Simulation summary

S substituting for O in Rb2CdSe2O6 (R-3m) (1 in 24) was studied in DD-r²SCANH, where its computed maximum gap around the Fermi energy equals 6.729 eV and its computed electronic gap between occupied and empty levels equals 6.729 eV. Experimentally, undoped Rb2CdSe2O6 (R-3m) has a band gap of 4.75 eV (powder, UV-vis diffuse reflectance). Within r²SCAN+D4, the point defect Ag_Cu in calcium magnesium copper arsenide (Ca3Mg2Cu2As4) (P-3m1) (substitution level 1/6) is found to have a computed maximum gap around the Fermi energy of 0.513 eV and a computed electronic gap between occupied and empty levels of 0.513 eV. Within LDA, the point defect As_O (5-fold site) in orthorhombic CaGeO3 perovskite (substitution level 1/24) is found to have a computed maximum gap around the Fermi energy of 0.450 eV and a computed electronic gap between occupied and empty levels of 0.450 eV. Ge substituting for As (site 4 of 4) in Ga7AlP4As4 (P3m1) (6.25% Ge) was studied in PBEsol+D3, where its computed maximum gap around the Fermi energy equals 0.592 eV and its computed electronic gap between occupied and empty levels equals 0.000 eV. Ca3SiO5 (P6_3mc) was studied in DD-r²SCANH, where its computed maximum gap around the Fermi energy equals 6.071 eV and its computed electronic gap between occupied and empty levels equals 6.071 eV. V substituting for Zn in wurtzite ZnS (P63mc) (1 in 24) was studied in r2SCAN (remark: doubtful: the run may have ended in a false, metastable or unconverged electronic or spin state), where its computed maximum gap around the Fermi energy equals 1.244 eV and its computed electronic gap between occupied and empty levels equals 0.000 eV. Experiment gives undoped ZnS (2H, P63mc) a band gap of 3.91 eV (2 K, gap at Gamma). The neutral point defect Ga_Al in indium gallium aluminum arsenide (InGa4AlAs6) (Pm) (supercell size: 48 atoms) was studied in PBEsol, where its computed maximum gap around the Fermi energy equals 0.262 eV and its computed electronic gap between occupied and empty levels equals 0.262 eV. The point defect Ga_Pd in barium palladium chloride (BaPdCl4) (Pbcn) (substitution level 1/4) was studied in r²SCANh (remark: doubtful), where its computed maximum gap around the Fermi energy equals 1.287 eV. Within HSE06, the neutral point defect V_F in magnesium lead fluoride (Mg2PbF6) (P-31m) (supercell size: 27 atoms) is found to have a computed maximum gap around the Fermi energy of 4.309 eV, a computed electronic gap between occupied and empty levels of 1.542 eV, a total spin magnetic moment of the cell of 1 μB and a maximum site-projected spin moment of 0.271 μB. MgSnO2 (Aem2) was studied in LDA, where its computed maximum gap around the Fermi energy equals 1.262 eV and its computed electronic gap between occupied and empty levels equals 1.262 eV. The point defect Pb_In (4-fold site) in a sheet of zinc indium sulfide (ZnIn2S4) (substitution level 1/8) was studied in r2SCAN (remark: doubtful: the moment doesn't fit the electron count, so bands are partly filled on this k-mesh), where its computed maximum gap around the Fermi energy equals 1.099 eV and its computed electronic gap between occupied and empty levels equals 0.000 eV. Within DD-RSH-CAM, the point defect C_O in cadmium indium oxide (CdIn2O4) (I4_1/amd) (substitution level 1/16) is found to have a computed maximum gap around the Fermi energy of 1.658 eV, a computed electronic gap between occupied and empty levels of 1.658 eV, a total spin magnetic moment of the cell of 2 μB and a maximum site-projected spin moment of 0.748 μB. lithium silver manganese chloride (Li2AgMnCl6) (P1) was studied in PBEsol, where its computed maximum gap around the Fermi energy equals 0.472 eV and its computed electronic gap between occupied and empty levels equals 0.000 eV. Cd12SnSi11P18As6 (P1) was studied in SOGGA11, where its computed maximum gap around the Fermi energy equals 0.926 eV and its computed electronic gap between occupied and empty levels equals 0.926 eV. CoAl2TeO8 (Cmmm) was studied in sX-LDA (remark: doubtful), where its computed maximum gap around the Fermi energy equals 1.001 eV. The point defect As_S (5-fold site) in lanthanum gold sulfide (LaAuS2) (Pbcm) (substitution level 1/16) was studied in r²SCAN+rVV10, where its computed maximum gap around the Fermi energy equals 0.722 eV and its computed electronic gap between occupied and empty levels equals 0.105 eV. CsMnO6At (P312) was studied in HSE06 (remark: doubtful), where its computed maximum gap around the Fermi energy equals 2.076 eV. The point defect As_P (site 2 of 3) in tetragonal Zn3P2 (substitution level 1/16) was studied in mTASK, where its computed maximum gap around the Fermi energy equals 1.067 eV and its computed electronic gap between occupied and empty levels equals 1.067 eV. As measured, undoped Zn3P2 (P42/nmc) has a band gap of 1.5 eV (300 K, direct). Within TASK, CdZnSe2 (R3m) is found to have a computed maximum gap around the Fermi energy of 2.118 eV and a computed electronic gap between occupied and empty levels of 2.118 eV. Experiment gives CdZnSe2 (alloy, F-43m) a band gap of 2.1 eV (experimental value quoted from Adachi's 2009 compilation). Within HSE06, Cd3AsI3 (Pm) is found to have a computed maximum gap around the Fermi energy of 1.786 eV and a computed electronic gap between occupied and empty levels of 1.786 eV. Within HSE06, the point defect Sn_P (next to 3 Ga and 1 In) in In4Ga4P3As5 (P3m1) (substitution level 1/9) is found to have a computed maximum gap around the Fermi energy of 0.464 eV and a computed electronic gap between occupied and empty levels of 0.000 eV. The point defect Ga_Zn (site 1 of 2) in cadmium zinc selenide (CdZn2Se3) (P3m1) (substitution level 1/8) was studied in r2SCAN, where its computed maximum gap around the Fermi energy equals 0.893 eV and its computed electronic gap between occupied and empty levels equals 0.000 eV. Within GW (G0W0 from r²SCAN), Se substituting for O (site 1 of 5) in BaMgTe2O7 (Ama2) (1 in 28) is found to have a computed maximum gap around the Fermi energy of 4.017 eV and a computed electronic gap between occupied and empty levels of 4.017 eV. Within r2SCAN, the point defect Ge_Ga (site 2 of 2) in Ga2AlB2As5 (R3m) (substitution level 1/6) is found to have a computed maximum gap around the Fermi energy of 0.343 eV and a computed electronic gap between occupied and empty levels of 0.000 eV.